Measurements on ZnCl2 (P21/c) find a volume of 25.10 Å³/atom (diffraction). At the PET-MAD-S 1.6+D3(BJ) (machine-learned potential) level, zinc dichloride (space group R-3m, rhombohedral) shows a volume of 21.1 Å³ per atom. According to PBEsol, Y₂Ni₈GaAl (space group Cmmm, orthorhombic) (+1% biaxial strain in the (010) plane) has a volume of 13.8 Å³ per atom. At the PBE+U level, Sr₂Mn₂Zn₅F₁₈ (space group P-1, triclinic) shows a volume of 13.5 Å³ per atom. At the PBEsol level, SnSi₃ (space group P-4m2, tetragonal) (+1% biaxial strain in the (110) plane) shows a volume of 23.5 Å³ per atom. At the PBE level, Sc₂GaAl (space group Cmmm, orthorhombic) shows a volume of 19.1 Å³ per atom. At the r2SCAN level, Hf₃SnO₈ (space group P-43m, cubic) shows a volume of 11.1 Å³ per atom. According to GFN1-xTB (tight binding), Mo3SSe4Te (space group Cm) (remark: doubtful: it relaxed to a cell whose proportions differ from the given one's by over 8%) has a volume of 19.6 Å³ per atom. In experiments on FeNbO4 (P2/c), the volume is 10.82 Å³/atom (diffraction). According to PBEsol, FeNbO4 (space group Cmmm) (no spin) has a volume of 10.1 Å³ per atom. According to PBEsol, Hf₆ZrTaN₈ (space group Fmm2, orthorhombic) has a volume of 11.3 Å³ per atom. According to PBEsol, hafnium titanate (space group I4₁md, tetragonal) has a volume of 11.5 Å³ per atom. According to r2SCAN, GaBAsSb (space group P3m1) has a volume of 20.7 Å³ per atom. According to LDA, FeNiGe (space group P63/mmc) (+2.4% biaxial strain in the (11-20) plane) (remark: doubtful) has a volume of 11.5 Å³ per atom. According to LDA, LaMgSi (space group I41md) has a volume of 24.1 Å³ per atom. At the LDA level, Fe₃CoB₂ (space group Fmm2, orthorhombic) (-1.6% biaxial strain in the (010) plane) shows a volume of 8.1 Å³ per atom. Experiment gives S (Fddd) a volume of 25.78 Å³/atom (diffraction). At the rSCAN level, sulphur (space group P3₁21, trigonal) shows a volume of 27.2 Å³ per atom. In experiments on Sb2Se3 (Pnma), the volume is 27.09 Å³/atom (diffraction). According to PBEsol, antimony triselenide (space group Immm, orthorhombic) has a volume of 25.0 Å³ per atom. At the PET-OMat-S (machine-learned potential) level, HfIr₂NiSi₄ (space group Pm, monoclinic) shows a volume of 14.8 Å³ per atom. According to PBE, Ba2HgB2O6 (space group R-3m) (at 5 GPa) has a volume of 13.8 Å³ per atom. According to MACE-MPA-0 (machine-learned potential), Y₂GaSn₂As (space group Amm2, orthorhombic) (-1.6% uniaxial strain along [100]) has a volume of 23.8 Å³ per atom. Experimentally, AgCl (Fm-3m) has a volume of 21.33 Å³/atom (diffraction). According to PBE, rock-salt AgCl (space group Fm-3m) has a volume of 22.0 Å³ per atom. At the PBE level, CoNi₃Si₄ (space group R3, rhombohedral) shows a volume of 11.3 Å³ per atom. At the PBE level, A15 Ta₃Ge shows a volume of 17.3 Å³ per atom. According to r2SCAN, skutterudite CeRu₄P₁₂ (at 2 GPa) has a volume of 15.2 Å³ per atom. At the PBE level, La4PdZnO8 (space group C2/m) shows a volume of 15.6 Å³ per atom. At the LDA level, SbGaAs2 (space group Cm) shows a volume of 24.9 Å³ per atom. According to PET-MAD-S 1.6+D3(BJ) (machine-learned potential), ZnBiAlS₄ (space group I-4, tetragonal) has a volume of 24.1 Å³ per atom. At the CHGNet 0.3.0 (machine-learned potential) level, Ti4CN3 (space group Cmmm) shows a volume of 9.7 Å³ per atom. At the PBEsol level, InAl₅P₂As₄ (space group Pmm2, orthorhombic) (-2.4% biaxial strain in the (010) plane) shows a volume of 22.2 Å³ per atom. According to PET-OMat-S (machine-learned potential), Na₂Ba₂H₃F₃ (space group P-4m2, tetragonal) has a volume of 15.7 Å³ per atom. According to PET-MAD-S 1.6 (machine-learned potential), In2AlAs3 (space group P3m1) has a volume of 26.5 Å³ per atom. At the MACE-MPA-0 (machine-learned potential) level, HfZrC₂ (space group R-3m, rhombohedral) shows a volume of 12.9 Å³ per atom. According to rigid-ion Morse (force field), SnGe₃O₈ (space group Cmmm, orthorhombic) has a volume of 10.0 Å³ per atom.